{"formula": "strontium cobalt tungstate (Sr2CoWO6)", "sg": "Fm-3m", "xc": "DFT (PBEsol)", "cell volume per atom [Å3/atom]": 12.1, "measured": "Sr2CoWO6 (P21/c): volume = 12.39 Å³/atom (diffraction)"}
{"formula": "Hf7SiC2N2", "sg": "Pmm2", "xc": "MACE-MPA-0 (machine-learned potential)", "cell volume per atom [Å3/atom]": 15.4}
{"formula": "ZnGeS3", "sg": "R-3", "xc": "hybrid DFT (HSE06)", "cell volume per atom [Å3/atom]": 20.7}
{"formula": "GeSiC", "sg": "I-4m2", "case": "+3% biaxial strain parallel to (001)", "xc": "DFT (r2SCAN)", "cell volume per atom [Å3/atom]": 14.5}
{"formula": "BaPdBi2", "sg": "Cmcm", "xc": "DFT (PBEsol)", "cell volume per atom [Å3/atom]": 30.0}
{"formula": "CuVO3", "sg": "Im-3", "case": "-0.8% biaxial strain parallel to (111)", "xc": "DFT (r2SCAN)", "cell volume per atom [Å3/atom]": 9.3}
{"formula": "Pb3SeOI2", "sg": "Cm", "xc": "hybrid DFT (HSE06)", "cell volume per atom [Å3/atom]": 35.6}
{"formula": "FrK2AgAu2As2", "sg": "C2/m", "xc": "PET-MAD-S 1.6+D3(BJ) (machine-learned potential)", "cell volume per atom [Å3/atom]": 28.9}
{"formula": "Fe3ZnGe2", "sg": "P6/mmm", "xc": "PET-OMat-S (machine-learned potential)", "cell volume per atom [Å3/atom]": 14.6}
{"formula": "Ge2Te", "sg": "C2/m", "xc": "DFT (PBEsol)", "cell volume per atom [Å3/atom]": 26.5}
{"formula": "Pb2Cd2SnS5", "sg": "I4mm", "case": "+1% biaxial strain parallel to (110)", "xc": "GAM", "cell volume per atom [Å3/atom]": 26.9}
{"formula": "SrAl2ZrO6", "sg": "R32", "xc": "r²SCAN+rVV10", "cell volume per atom [Å3/atom]": 10.1}
{"formula": "Co3NiAl2", "sg": "Cm", "case": "+1.6% biaxial strain parallel to (100)", "xc": "MACE-MPA-0 (machine-learned potential)", "cell volume per atom [Å3/atom]": 11.7}
{"formula": "TiCrP", "sg": "P-62m", "case": "+1.6% biaxial strain parallel to (0001)", "xc": "DFT (PBEsol)", "cell volume per atom [Å3/atom]": 12.6, "measured": "unstrained TiCrP (P-62m): volume = 12.96 Å³/atom (diffraction)"}
{"formula": "Co4Al2Si3Ge", "sg": "Cm", "xc": "PET-OMat-S (machine-learned potential)", "cell volume per atom [Å3/atom]": 12.8}
{"formula": "CuAgB2Se4", "sg": "I-4", "xc": "DFT (r2SCAN)", "cell volume per atom [Å3/atom]": 18.1}
{"formula": "α-niobium(IV) oxide", "sg": "I41/a", "case": "+0.5% biaxial strain parallel to (001)", "xc": "vdW-DF3-opt1", "cell volume per atom [Å3/atom]": 11.8, "measured": "unstrained NbO2 (I41/a): volume = 11.68 Å³/atom (diffraction)"}
{"formula": "TaW6Ti", "sg": "P4/mmm", "xc": "hybrid DFT (HSE06)", "cell volume per atom [Å3/atom]": 15.9}
{"formula": "BaHSeBr", "sg": "P63mc", "xc": "SevenNet-l3i5 (machine-learned potential)", "cell volume per atom [Å3/atom]": 33.3}
{"formula": "Na2Li2MgZnTe4", "sg": "Cm", "case": "+2.4% uniaxial strain along [010]", "xc": "PET-OMAD-S (machine-learned potential)", "cell volume per atom [Å3/atom]": 26.8}
{"formula": "TiMo2Se2Te4", "sg": "P-6m2", "xc": "rev-vdW-DF2", "cell volume per atom [Å3/atom]": 24.9}
{"formula": "CoSn4", "sg": "P4/nbm", "xc": "hybrid DFT (HSE06)", "cell volume per atom [Å3/atom]": 21.7}
{"formula": "C6Al2Cl10N2S4", "sg": "P-1", "case": "+1% [001] uniaxial strain", "xc": "HSE06+D3", "cell volume per atom [Å3/atom]": 23.0, "measured": "unstrained C6Al2Cl10N2S4 (P-1): volume = 22.63 Å³/atom (293 K, diffraction)"}
{"formula": "RbRuSe2", "sg": "C2/c", "case": "pressurized to 1.5 GPa", "xc": "MACE-MPA-0 (machine-learned potential)", "cell volume per atom [Å3/atom]": 27.3}
{"formula": "PtIr2Si2", "sg": "P-3m1", "xc": "hybrid DFT (HSE06)", "cell volume per atom [Å3/atom]": 14.4}
{"formula": "TaNb3As2Sb2", "sg": "Cm", "xc": "DFT (r2SCAN)", "cell volume per atom [Å3/atom]": 19.3}
{"formula": "C14H8O2", "sg": "P21/c", "xc": "PET-OMat-S+D3(BJ) (machine-learned potential)", "remark": "doubtful: it relaxed to a cell whose proportions differ from the given one's by over 8%", "cell volume per atom [Å3/atom]": 9.4, "measured": "volume = 9.75 Å³/atom (162 K, diffraction)"}
{"formula": "Zn5Te2SSe2", "sg": "P1", "case": "P1 atomic arrangement with 50% mixed pairs", "xc": "Stillinger-Weber (force field)", "cell volume per atom [Å3/atom]": 24.4}
{"formula": "C10H8Cl2CuI2N2", "sg": "P-1", "xc": "r²SCAN+D3(BJ)", "cell volume per atom [Å3/atom]": 13.4, "measured": "volume = 13.66 Å³/atom (120 K, diffraction)"}
{"formula": "Co3CuAg4", "sg": "P4/mmm", "xc": "SevenNet-0 (machine-learned potential)", "cell volume per atom [Å3/atom]": 14.7}
{"formula": "TaMoSi2C4", "sg": "P3m1", "case": "P3m1 atomic arrangement with 20% mixed pairs", "xc": "DFT (PBEsol)", "cell volume per atom [Å3/atom]": 11.7}
{"formula": "CoCrRhSe4", "sg": "Cm", "xc": "DFT (r2SCAN)", "cell volume per atom [Å3/atom]": 18.2}